Calculated properties

monoclinic Sb2SO6 (No. 15), under biaxial strain of -0.75% in the (010) plane | r²SCAN | lattice constant a: 13.15 Å | density: 4.844 g/cm³ | mean distance to the nearest neighbour: 1.703 Å | shortest distance from Sb to its first shell of neighbours: 1.981 Å | longest distance from Sb to its first shell of neighbours: 2.159 Å | strain normal to the (010) plane: 0.771 %; vs experimental value: unstrained Sb2SO6 (phase not stated): density = 4.89 g/cm³ (298 K)
trigonal ordered Pb2CdSe2.5Te0.5 (No. 164) | HSE | lattice constant a: 4.295 Å | lattice constant c: 21.01 Å | density: 7.796 g/cm³ | mean distance to the nearest neighbour: 3.011 Å | shortest distance from Te to its first shell of neighbours: 3.032 Å | longest distance from Te to its first shell of neighbours: 3.032 Å
tetragonal CoTeO (No. 129) | GGA-PBEsol (remark: doubtful: the run may have ended in a false, metastable or unconverged electronic or spin state) | lattice constant a: 3.890 Å | lattice constant c: 6.743 Å | density: 6.593 g/cm³ | mean distance to the nearest neighbour: 2.152 Å | mean distance from Co to its 4 nearest neighbours: 1.976 Å
tetragonal BaIn2Ga2 (No. 139), under biaxial strain of +3.6% in the (110) plane | r²SCAN | lattice constant a: 4.827 Å | lattice constant c: 11.71 Å | density: 6.176 g/cm³ | mean distance to the nearest neighbour: 2.928 Å | shortest distance from Ba to its first shell of neighbours: 3.569 Å | longest distance from Ba to its first shell of neighbours: 3.793 Å
triclinic LaTeO3F (No. 2), ε_[100] = +0.5%, uniaxial | r²SCAN | lattice constant a: 4.654 Å | lattice constant b: 6.936 Å | lattice constant c: 7.405 Å | density: 4.701 g/cm³ | mean distance to the nearest neighbour: 2.028 Å | shortest distance from Te to its first shell of neighbours: 1.847 Å
hexagonal Zr2In (No. 194) | r²SCAN | lattice constant a: 5.061 Å | lattice constant c: 6.051 Å | density: 7.355 g/cm³ | mean distance to the nearest neighbour: 2.957 Å
cubic MgHfPtZn (No. 216) | r²SCAN | lattice constant a: 6.463 Å | density: 11.40 g/cm³ | mean distance to the nearest neighbour: 2.799 Å
tetragonal BaMgGe (No. 129) | r²SCAN | lattice constant a: 4.675 Å | lattice constant c: 7.893 Å | density: 4.509 g/cm³ | mean distance to the nearest neighbour: 3.052 Å | mean distance from Mg to its 4 nearest neighbours: 2.843 Å; vs experimental value: a = 4.64, c = 7.92 Å (diffraction), density = 4.54 g/cm³ (anti-PbFCl type, directly measured density)
cubic Na3TeF (No. 221), at 4 GPa | r²SCAN | lattice constant a: 4.518 Å | density: 3.881 g/cm³ | mean distance to the nearest neighbour: 2.446 Å | shortest distance from Te to its first shell of neighbours: 3.195 Å | longest distance from Te to its first shell of neighbours: 3.195 Å | change in volume: -9.293 %; vs experimental value: Na3TeF (Pm-3m) at ambient pressure: a = 4.703 Å (powder, X-ray diffraction)
orthorhombic AlBN2 (No. 31) | r²SCAN | lattice constant a: 2.830 Å | lattice constant b: 5.017 Å | lattice constant c: 4.518 Å | density: 3.407 g/cm³ | mean distance to the nearest neighbour: 1.636 Å | shortest distance from N to its first shell of neighbours: 1.546 Å
Co5IrNi3 (P31m) | r²SCAN | lattice constant a: 4.342 Å | lattice constant c: 6.150 Å | density: 10.96 g/cm³ | mean distance to the nearest neighbour: 2.472 Å
Bi2Te3 (C2/m) | r2SCAN+D3(BJ) | lattice constant a: 7.610 Å | lattice constant b: 4.391 Å | lattice constant c: 10.78 Å | density: 7.598 g/cm³ | mean distance to the nearest neighbour: 3.097 Å | mean distance from Bi to its 6 nearest neighbours: 3.157 Å; vs experimental value: Bi2Te3 (rhombohedral, R-3m): density = 7.7 g/cm³ (293 K)